## orthorhombic ordered K2CuAs0.5Sb0.5 (Amm2), V_{K}^0 (site 2 of 2), periodic cell with 32 atoms
SOGGA results
remark: doubtful
net spin magnetization integrated over the cell: 0.271 μB
highest spin moment of any atom: 0.015 μB

## MnB (Cmcm), Co substituting for Mn, 1 in 12
HSE06 results
DOS within ~0.4 eV of E_F: 0.256 states/eV per atom
spin polarisation near the Fermi level: -23.78 %
net spin magnetization integrated over the cell: 33.16 μB
highest spin moment of any atom: 3.231 μB

## Pt3Au (P4/mmm)
r2SCAN results
formation enthalpy: 0.04 eV per atom

## Ba2CdAsBi (Cmc21)
PBEsol results
minimum optical phonon frequency ω_min at the Γ point (imaginary modes negative): 34.94 cm-1

## monoclinic MgMoF5 (C2/c), V_{F}^0 (site 3 of 3), pure-element reservoirs, 28-atom supercell
HSE06 results
remark: not the ground state; doubtful: it includes the strain energy of another functional's geometry
E_form: 5.73 eV

## orthorhombic Sc4As3Se (Cmmm), V_{Se}^0, periodic cell with 32 atoms
SG4 results
DOS within ~0.4 eV of E_F: 0.323 states/eV per atom

## tetragonal RhPdZnGa (P4mm), (110) surface plane, 6.4 Å thick
LDA results
remark: doubtful: it includes the strain energy of another functional's geometry
surface energy σ: 1.62 J m⁻²

## hexagonal Sc3Ir2In3 (P-62m), (10-10) surface plane, 19.2 Å thick
BEEF-vdW results
work function Φ: 3.70 eV

## tetragonal MgHf4N5 (I4/m)
r2SCAN results
unit-cell edge length a: 7.092 Å
unit-cell parameter c: 4.470 Å
mass density: 11.94 g/cc
mean NN distance: 2.223 Å
mean nearest-neighbour (NN) distance of hafnium for a coordination number of 6: 2.244 Å

## Bi2Sb2S3Se3 (Pmc21), sheet, 2 layers
HISS results
effective mass of electrons: 0.23 m0

## Sc4Au3Ge (R-3m)
PBEsol results
volume per atom: 18.8 Å³ per atom

## tetragonal VGeO4 (I41md), (110) surface plane, 4.4 Å thick
PBEsol results
surface energy σ: 0.96 J m⁻²

## tetragonal Ta4NiPt (I422)
PET-OMat-S (machine-learned potential) results
Debye temperature derived from elastic moduli: 303.6 K

## tetragonal Y2Cu3GaGe4 (P-4m2), Y_{Ge}^0 (site 2 of 3), pure-element reservoirs, 30-atom supercell
PBEsol results
E_form: 1.42 eV

## tetragonal USbTe (P4/nmm)
BEEF-vdW results
DOS within ~0.4 eV of E_F: 1.425 states/eV per atom
spin polarisation near the Fermi level: 84.37 %
highest spin moment of any atom: 2.602 μB
lab value: ordered moment = 1.93 μB (tetragonal P4/nmm, single crystal, for U, magnetization)

## tetragonal Zr4AuAg (P4/mmm), (110) surface plane, 6.9 Å thick
SG4 results
DOS within ~0.2 eV of E_F: 1.579 states/eV per atom